Simulation summary

GGA-PBE run on SiC7 [No. 215], (001) in-plane biaxial strain of +2% finished: calculated Eg (direct) = 2.440 eV
GGA-PBE run on monoclinic WO3 [P21/c] finished: calculated Eg (direct) = 1.275 eV [lab value: smallest direct gap 3.5 eV (direct optical gap, photoelectrochemical)]
HSE06@PBE run on pyrargyrite silver thioantimonite [No. 161], +2.4% biaxial (0001) strain at constant perpendicular cell length finished: calculated Eg (direct) = 1.945 eV
GGA-PBE run on titanium dioxide (anatase) finished: calculated Eg (direct) = 2.425 eV [lab value: smallest direct gap 3.98 eV (anatase, experiment quoted from earlier work)]
GGA-PBEsol run on aluminum tantalate [No. 13] finished: calculated Eg (direct) = 3.853 eV
PBE0@PBE run on HfSi5N8 [No. 82], uniaxial [001] strain of +1.6% finished: calculated Eg (direct) = 5.513 eV
HSE06@PBE run on ordered AgCl0.25I0.75 [No. 8], pressurized to 0.5 GPa finished: calculated Eg (direct) = 2.261 eV
GGA-PBE run on GaAl2PAs2 [No. 119], (001) in-plane biaxial strain of +1% finished: calculated Eg (direct) = 1.235 eV
HSE06@PBE run on GeSi5 [No. 44], uniaxial [001] strain of +3%, laterally clamped finished: calculated Eg (direct) = 1.740 eV
PBE0@PBE run on In2AlGaO6 [R3] finished: calculated Eg (direct) = 4.223 eV
HSE06@PBE run on MoSSe [No. 164], (0001) in-plane biaxial strain of -3% finished: calculated Eg (direct) = 2.265 eV
r2SCAN+rVV10 run on GeBiSb3Te7 [P3m1], -1.5% biaxial strain in the (0001) plane finished: calculated Eg (direct) = 0.462 eV
GLLB-SC run on TaVO5 [No. 25] finished: calculated Eg (direct) = 2.486 eV
r²SCAN run on ordered Si0.5Sn0.5 [No. 156] finished: calculated Eg (direct) = 0.360 eV
r2SCAN0 run on Li2TaNbO6 [Amm2] finished: calculated Eg (direct) = 6.109 eV
HSE run on OsSbS [No. 14] finished: calculated Eg (direct) = 2.152 eV [lab value: band gap 1.2 eV (powder, 300 K, handbook value)]
revPBE+U run on ordered Mg0.25Cd0.5Zn0.25O [No. 156] finished: calculated Eg (direct) = 0.359 eV
HSE06@PBE run on Si6C5Ge [No. 146] finished: calculated Eg (direct) = 2.505 eV
GFN1-xTB (tight binding) run on ordered MoS0.25Se1.75 [No. 8], +2.4% biaxial (100) strain at constant perpendicular cell length (remark: doubtful: it relaxed to a cell whose proportions differ from the given one's by over 8%) finished: calculated Eg (direct) = 0.881 eV
vdW-DF-cx run on ordered KCl0.8I0.2 [No. 166] finished: calculated Eg (direct) = 3.825 eV
GGA-PBEsol run on SnC5Si2 [No. 8] (remark: doubtful: the gap is so narrow that the bands may be crossed or inverted) finished: calculated Eg (direct) = 0.683 eV
PBE0@PBE run on 4H-silicon carbide finished: calculated Eg (direct) = 5.087 eV [lab value: SiC (3C, F-43m): smallest direct gap 6.0 eV (298 K)]
HSE run on Ga7AlP2As6 [R3] finished: calculated Eg (direct) = 0.304 eV
HSE06@PBE run on antifluorite rubidium sulfide [No. 225], pressurized to 1 GPa finished: calculated Eg (direct) = 3.619 eV